r2SCAN+U gives orthorhombic CuFeSiO4 (Imma, orthorhombic) a volume per atom of 10.0 A^3/atom.

r2SCAN meta-GGA gives orthorhombic CaCo3Si2 (Imma, orthorhombic) a volume per atom of 13.6 A^3/atom.

r2SCAN+rVV10 predicts that tetragonal Ag2BaGeS4 (I-42m, tetragonal) has a volume per atom of 23.2 A^3/atom. Experiment gives it a volume of 23.36 Å³/atom (diffraction).

r2SCAN meta-GGA gives monoclinic NaSbSe2 (C2/c, monoclinic) a volume per atom of 27.4 A^3/atom.

r2SCAN meta-GGA gives Pd2Cu3Zn2 (R-3m) a volume per atom of 13.0 A^3/atom.

optB86b-vdW gives tetragonal ZrGeTe (P4/nmm, tetragonal) a volume per atom of 21.6 A^3/atom. In the lab, ZrGeTe (P4/nmm) shows a volume of 21.42 Å³/atom (diffraction).

r2SCAN meta-GGA predicts that monoclinic Cs4PtCN2 (Cm, monoclinic) has a volume per atom of 31.7 A^3/atom.

DFT (PBE) predicts that filled skutterudite NaFe4Sb12 has a volume per atom of 23.0 A^3/atom.

r2SCAN+rVV10 gives rhombohedral Tl2Zr(BO3)2 (R-3m, rhombohedral) a volume per atom of 13.9 A^3/atom.

r2SCAN meta-GGA predicts that rhombohedral KLuHgTe3 (R-3m, rhombohedral) has a volume per atom of 35.1 A^3/atom.

r2SCAN+U predicts that CuTiCl6 (P-421m) has a volume per atom of 29.6 A^3/atom.

r2SCAN meta-GGA gives CoCl2·2H2O (Cmce) a volume per atom of 11.5 A^3/atom. Measurements on CoH4Cl2O2 (C2/m) find a volume of 12.24 Å³/atom (298 K, diffraction).